{"compound": "TiWSi", "space_group": "Pnma", "method": "r2SCAN", "root-mean-square Fermi velocity [10⁵ m/s]": 3.79, "plasma frequency along a [eV]": 3.63, "plasma frequency along b [eV]": 2.71, "plasma frequency along c [eV]": 3.25}
{"compound": "Mg3Au6In", "space_group": "P21/m", "method": "r2SCAN", "bulk modulus [GPa]": 100}
{"compound": "Hf5ZrN5", "space_group": "C2/m", "system": "neutral vacant N site", "method": "r2SCAN", "energy of a vacancy of the most electronegative element [eV]": 3.69, "change of the net moment by a vacancy [μB]": 0.00}
{"compound": "BaPdGe3 (001)", "space_group": "I4mm", "method": "r2SCAN", "surface energy [J/m²]": 0.9}
{"compound": "Dy3CoO6", "space_group": "Cmc21", "method": "r2SCAN", "bulk modulus [GPa]": 149}
{"compound": "Sc2TeS2", "space_group": "Immm", "method": "derived from HSE06, and from the study of doping limits (r2SCAN, against HSE06's band edges)", "span between the two doping limits [eV]": 1.45}
{"compound": "CeThN2 (10-17)", "space_group": "R-3m", "method": "r2SCAN+rVV10", "work function [eV]": 2.3}
{"compound": "Nb3MoO8", "space_group": "Cm", "method": "r2SCAN+U+rVV10", "bulk modulus [GPa]": 168}
{"compound": "β-LuAlB4", "method": "r2SCAN+rVV10", "volume [Å³ per atom]": 10, "experiment": "volume = 9.88 Å³/atom (298 K, diffraction)"}
{"compound": "hexagonal molybdenum(IV) telluride", "system": "scheme: MBD-FI, parts: layers", "method": "the tool for HSE06 with many-body dispersion", "exfoliation energy in HSE06 without a dispersion term [meV/Å²]": -1.0}
{"compound": "Y2RuIn", "space_group": "P4/mmm", "method": "r2SCAN", "volume [Å³ per atom]": 23}
{"compound": "CaSc4Au5", "space_group": "P4/mmm", "method": "r2SCAN", "volume [Å³ per atom]": 20}
{"compound": "ordered Hf0.25Zr0.75N", "space_group": "Cmmm", "method": "r2SCAN", "volume [Å³ per atom]": 12}
{"compound": "ordered Sn0.5Ge0.25Si0.25", "space_group": "I-42d", "method": "r2SCAN+rVV10", "shear modulus [GPa]": 39, "Young's modulus [GPa]": 97}
{"compound": "Gd2RuGa4Sn2", "space_group": "I4/mmm", "method": "r2SCAN", "density [g/cm³]": 7.96, "energy above competing phases [meV/atom]": 22, "cohesive energy [eV/atom]": 4.16, "states at Fermi level [per eV per atom]": 0.32}
{"compound": "Sc3SbTe3", "space_group": "P21/m", "method": "r2SCAN+rVV10", "volume [Å³ per atom]": 29}
{"compound": "trigonal GST147", "method": "optB86b-vdW", "density [g/cm³]": 6.38, "energy above competing phases [meV/atom]": 0, "experiment": "density = 6.503 g/cm³ (trigonal, calculated from lattice parameters)"}
{"compound": "pyrochlore yttrium dititanate (111)", "space_group": "Fd-3m", "method": "r2SCAN", "remark": "may be polar", "surface energy [J/m²]": 1.4}
{"compound": "In31CrO32", "space_group": "I4mm", "method": "r2SCAN", "volume [Å³ per atom]": 18}
{"compound": "Sc7TaMo12O48", "space_group": "P1", "method": "r2SCAN", "density [g/cm³]": 3.24, "energy above competing phases [meV/atom]": 33, "cohesive energy [eV/atom]": 6.15}
{"compound": "indium oxide fluoride", "space_group": "Pmn21", "method": "HSE06 with spin-orbit coupling where it matters, over all directions", "mean electron mass [electron masses]": 0.30}
{"compound": "ordered Ba0.75Sr0.25Ag (20-1)", "space_group": "Pm", "method": "r2SCAN", "surface energy [J/m²]": 0.5}
{"compound": "V5Si4 (101)", "space_group": "Pnma", "method": "r2SCAN", "surface energy [J/m²]": 1.9}
{"compound": "KHg(NO3)Cl2", "space_group": "P63/mmc", "method": "r2SCAN+rVV10", "density [g/cm³]": 4.07, "energy above competing phases [meV/atom]": 18, "cohesive energy [eV/atom]": 3.20}
{"compound": "Ca5Si3 (112)", "space_group": "I4/mcm", "method": "PBEsol", "work function [eV]": 2.4}
{"compound": "ordered GeSe0.5S0.5 (110)", "space_group": "Pmc21", "method": "r2SCAN+rVV10", "surface energy [J/m²]": 0.4}
{"compound": "Y12Si5S28", "space_group": "P1", "method": "r2SCAN", "bulk modulus [GPa]": 70}
{"compound": "CuIn3Se5", "space_group": "P1", "method": "HSE06", "theoretical band gap [eV]": 1.2, "experiment": "CuIn3Se5 (phase not stated): band gap = 1.23 eV"}
{"compound": "TiWRe2", "space_group": "Fm-3m", "method": "r2SCAN+rVV10", "net moment [μB per atom]": 0.0}
{"compound": "Cu2HgSnTe2S2", "space_group": "Fmm2", "method": "r2SCAN+rVV10", "bulk modulus [GPa]": 60}
{"compound": "MnNi7", "space_group": "P4/mmm", "system": "(112) surface", "method": "r2SCAN", "work function [eV]": 4.8}
{"compound": "La3SbO7", "space_group": "Cmcm", "method": "r2SCAN", "volume [Å³ per atom]": 15}